DFT results

MnSb7 in R-3m by DFT-r2SCAN → principal plasma energy ratio ħω_p,mid/ħω_p,max 0.86, flat-surface solar absorptance 15 %, luminous transmittance in daylight (10 nm film) 13 %, plasmonic FOM (−Re ε/Im ε) at 633 nm 1.59, R(633 nm) 85 %, ΔR between polarizations at 633 nm 2 points
Cu2Ac2O5 in Pbam, temperature: 300 by Boltzmann equation in PET-OMat, on a structure that the potential relaxed and DFT didn't → off-diagonal share of the lattice thermal conductivity at 300 K in an MLIP-based BTE calculation 21.01 %, MLIP-BTE ratio of four-phonon to total scattering for heat-conducting modes at T = 300 K 10.2 %, Λ50 at 300 K (phonon BTE, MLIP) 5.5 nm, phonon thermal conductivity along a at 300 K from the BTE with MLIP force constants 1.81 W/(m·K), lattice thermal conductivity along the b axis at 300 K from the Boltzmann transport equation with a machine-learning potential 1.48 W/(m·K), c-axis κ_lat at 300 K from Boltzmann transport with a machine-learned force field 3.00 W/(m·K)
TlMoF4 in P21/c by DFT-HSE06 → computed minimum direct energy gap 3.70 eV
DyCsSb2Te5 in Pnma by DFT-HSE06 (remark: 4f levels left out) → computed minimum direct energy gap 1.33 eV
TaTm6O12 in R-3 by DFT-r2SCAN → average volume per atom 12.9 Å³ per atom
AlNb2Sc2C3 in P63/mmc, (10-10) face by DFT-PBEsol → work function φ 3.04 eV
BiAgO2 in Pca21, (0 0 1) face by r²SCAN+rVV10 → surface formation energy 0.71 J/m^2
HgCu2SiTe4 in I-42m by HSE06+D3 → computed minimum direct energy gap 1.01 eV, mass per unit volume 6.73 g/cc, energy above the convex hull of competing phases -16 meV per atom [measured: density 6.5416 g/cm³ (tetragonal, calculated from X-ray cell)]
SnPd3O8 in P21/c, temperature: 900, carriers: electrons, doping: 19 by AMSET, without screening, in r²SCAN with spin-orbit coupling → thermoelectric power from AMSET for 10¹⁹ electrons/cm³ at 900 K -641 uV/K
GaLa2N3 in C2/c by DFT-r2SCAN → optical dielectric constant calculated with r2SCAN 7.66
β-gallia in C2/m by DFT-PBEsol → average linear CTE at 300 K from full quasi-harmonic PBEsol calculations 5.6 ×10⁻⁶ K⁻¹, proportion of the positive thermal expansion contribution cancelled by negative-Grüneisen phonons at 300 K in PBEsol 5 % [measured: linear thermal expansion coefficient 3.65 10⁻⁶/K (295 K, powder X-ray diffraction)]
ordered Na1.5Li0.5Mg2AlP3O12 in C2 by DFT-r2SCAN → static εr 13.8
InAsSe3 in Pnma by r²SCAN+rVV10 → total magnetic moment per atom 0.00 Bohr magnetons per atom
SnAuHf in F-43m, (3 3 1) face by DFT-r2SCAN → surface formation energy 0.79 J/m^2
Fe2Mn2ThP12 in C2/m by DFT-r2SCAN → mass per unit volume 5.65 g/cc, energy above the convex hull of competing phases 42 meV per atom, cohesion energy 4.21 eV atom⁻¹, DOS(EF) 0.16 per eV per atom
aluminum orthoarsenate in I41md, temperature: 300, grain: 20 by Boltzmann equation in r²SCAN → lattice thermal conductivity (κxx + κyy + κzz)/3 at 300 K (r2SCAN, BTE) 27.96 W/(m·K), r2SCAN BTE phonon thermal conductivity κph in the direction of poorest heat conduction at 300 K 26.33 W/(m·K), κL,max/κL,min at 300 K (r2SCAN, BTE) 1.19, mean phonon Γ/ω at 300 K (r2SCAN BTE) 0.84 %, wave-like tunneling fraction of the lattice thermal conductivity at 300 K from the Boltzmann transport equation with r2SCAN 1.75 %, direction-averaged κL (r2SCAN, 300 K, 20 nm grains) 8.1 W/(m·K)